DFT results

CdSnO3 in C2/m, (001) surface, 14.4 Å film by GGA-PBE -> ionization potential (IP) 7.1 eV
(010) AgHfRbTe3 surface in P21/m, t_film = 8.3 Å by GGA-PBEsol -> mean nearest-neighbour distance 2.857 Å, slab thickness d between the centres of the outermost atoms 7.540 Å, minimum atomic pair distance r_min 2.679 Å
CN2Ti3 in P-3m1 by PET-OMAD-S (machine-learned potential) -> formation energy per atom -1.7 eV/atom
LiNa2O6Rh3 in C2/m, phosphorus-for-oxygen substitution (site 2 of 2), 1 of 18 replaced by PBE+rVV10L -> calculated largest energy gap near the Fermi level 0.724 eV, calculated energy separation between the highest filled and lowest empty states 0.024 eV
HfSi2Ti in P21/m, tungsten-for-hafnium substitution, dopant: W, 25% by GGA-PBEsol -> density of states within about 0.4 eV of the Fermi energy 0.428 states/eV per atom
TaV2Nb3N6 in P-62m, (10-10) surface, 4.3 Å film by GGA-PBE -> density of states within about 0.2 eV of the Fermi energy 0.850 states/eV per atom
C5Si4Sn in P3m1, neutral carbon self-interstitial, 30-atom simulation cell by HSE06@PBE -> net spin magnetization integrated over the cell 2 μ_B, maximum site-projected spin moment 0.232 μ_B
MgO2Zn in Cm by SevenNet-l3i5 (machine-learned potential) -> energy of mixing ΔE_mix (reference states: ZnO and MgO, both in space group P63mc) -7.351 meV atom⁻¹
(010) Nb2P3Ta surface in Cc, t_film = 21.1 Å by PET-OMAD-S (machine-learned potential) -> E_surf 2.5 J m-2
BeZn2S2Te in Imm2, neutral Te-on-S antisite (next to 4 Zn), 30-atom cell, from the pure elements by GGA-PBE -> defect formation enthalpy ΔHf 1.0 eV
(11-20) MoN2V surface in P-6m2, t_film = 5.6 Å by optB88-vdW -> WF 4.3 eV
YSc5N6 in P-3m1, neutral N vacancy (site 3 of 3), 36-atom cell, from the pure elements by r²SCAN -> defect formation enthalpy ΔHf 3.7 eV
GaAlAs2 in P1, Mg substituting for Al (site 1 of 3), 1 in 6 by PET-OMat-S (machine-learned potential) -> ΔE_sub 0.6 eV
CdHgMgTe3 in Imm2, neutral missing mercury atom, 30-site supercell, all Δμ = 0 relative to the elemental phases by GGA-PBEsol -> defect formation enthalpy ΔHf 2.1 eV
C2NbS4Ta3, two-dimensional crystal by MACE-MPA-0 (machine-learned potential) -> alloy formation energy referenced to the corresponding Nb2CS2 and Ta2CS2 sheets -5.999 meV atom⁻¹
Bi2Br3I3 in Cm, two-dimensional crystal, thickness 1 layer by r²SCAN+rVV10 (remark: doubtful) -> EA 3.9 eV
(0001) hexagonal-diamond Ge surface, H-terminated 16.5 Å slab by rSCAN -> EA 4.0 eV
BiS2Tl in R-3m by r²SCAN -> unit-cell parameter a 4.121 Å, length of lattice vector c 22.28 Å, crystallographic density Dx 7.260 g/cc, mean nearest-neighbour distance 2.937 Å, avg. distance from Tl to its 6 NNs 3.206 Å [experiment: a = 4.1, c = 21.9 Å (x-ray diffraction)]
MoReSe4 in Cm, two-dimensional crystal, 2 layers thick by PBE+D3(BJ) -> mean nearest-neighbour distance 2.512 Å, vertical height h between the lowest and highest atoms 9.981 Å, average interlayer spacing 6.407 Å
As2Ca3Hg3P in P-6 by PET-MAD-S 1.6 (machine-learned potential) -> formation energy per atom -0.7 eV/atom
In2PAs in P3m1 by GGA-PBE -> unit-cell parameter a 4.277 Å, length of lattice vector c 7.038 Å
AsCrCsPTe7 in P1 by GGA-PBE (remark: doubtful: the run may have ended in a false, metastable or unconverged electronic or spin state) -> maximum site-projected spin moment 1.102 μ_B, energy of mixing ΔE_mix (reference states: CsCrP2Te7 and CsCrAs2Te7, both in space group C2) 22.39 meV atom⁻¹
Bi2GeTe4 in R3m by rev-vdW-DF2 -> cell volume per atom 33 Å3/atom [experiment: Bi2GeTe4 (R-3m): volume = 29.61 Å³/atom (diffraction)]
S5SeZn6 in Cm, antimony-for-sulfur substitution (site 1 of 5), 1 of 10 replaced by r²SCAN+D4 (remark: doubtful: the moment doesn't fit the electron count, so bands are partly filled on this k-mesh) -> net spin magnetization integrated over the cell 0.778 μ_B, maximum site-projected spin moment 0.153 μ_B
(11-20) wurtzite InSb surface, t_film = 9.2 Å by SCAN -> ionization potential (IP) 4.9 eV [experiment: InSb (F-43m): ionisation energy = 4.77 eV (photothreshold)]
(001) rock-salt GaN surface, t_film = 12.8 Å by revPBE+D3(BJ) -> E_surf 1.6 J m-2
(11-20) Cd2HgSeTe2 surface in P3m1, t_film = 9.0 Å by r²SCAN -> calculated minimum direct band gap 1.472 eV
Ni, neutral hydrogen interstitial, 27-site supercell, all Δμ = 0 relative to the elemental phases by GGA-PBE -> defect formation enthalpy ΔHf 0.1 eV
Al4Ga2As3I3 in Cm by LDA -> density of states within about 0.4 eV of the Fermi energy 0.249 states/eV per atom
GeSSe in P3m1, sheet, 2 layers by PBE+D3(BJ) -> WF 5.9 eV
ClNZr, selenium-for-chlorine substitution in a sheet, 1 of 8 replaced by GGA-PBEsol (remark: doubtful) -> WF 6.6 eV
Pt5S2Se8 in P1, neutral S vacancy (site 1 of 2), 30-atom cell by rVV10 -> density of states within about 0.4 eV of the Fermi energy 0.289 states/eV per atom